Simulation summary

When orthorhombic PbAl2O4 (space group #40) is calculated with DFT (r2SCAN), the hole effective mass in the heaviest direction is 12.81 m_0, the VB1–VB2 splitting at the VBM is 0.30 eV, the smallest splitting between the lowest and next conduction bands near the conduction band minimum is 0.69 eV, the minimum energy spacing between the highest and second-highest valence bands near the band edge is 0.18 eV, the splitting between the spin-up and spin-down conduction band minima is 0.00 eV and the splitting between the spin-up and spin-down valence band maxima is 0.00 eV.
When CuAlO2, doped with 10^16.6 cm⁻³ Mg, grown at 880 °C with anion share 1 and copper share 1 is calculated with HSE06 defect energies with PBEsol corrections (remark: an upper limit), the log10 of the compensating charge concentration in cm⁻³ is 12.
We ran DFT (r2SCAN) on a B2 OsSi(100) slab and found that its WF is 4.61 eV.
We ran DFT (r2SCAN) on tetragonal Li2SO4 (space group #121) and found that its volume is 11.4 Å^3/atom. Experiment gives Li2SO4 (P21/c) a volume of 11.70 Å³/atom (diffraction).
When a rhombohedral MgRh2Sn3(0001) slab (space group #160) is calculated with RPBE, the E_ads(H) from RPBE is -0.13 eV, the ΔE_CO* (RPBE) is -1.13 eV and the H adsorption energy minus CO adsorption energy (RPBE) is 1.00 eV.
We ran DFT (r2SCAN) on hexagonal Y3Sc4Ni2 (space group #189) (remark: the magnetic order is undecided) and found that its largest local moment is 0.41 Bohr magnetons, its magnetization is 0.05 T, its modulus of the electron spin polarization P(EF) is 2 % and its magnetic energy difference ΔE = E_other − EFM (lowest-energy other order) is 1 meV per magnetic atom.
When monoclinic La2C2Te (space group #15) is calculated with r²SCAN+rVV10, the enthalpy of formation is -0.99 eV atom⁻¹.
When tetragonal KLaIr4Ga4 (space group #123) is calculated with DFT (PBE), the mass density is 10.34 g/cm³, the atomization energy per atom is 4.93 eV atom⁻¹ and the density of states at the Fermi level is 0.28 per eV per atom.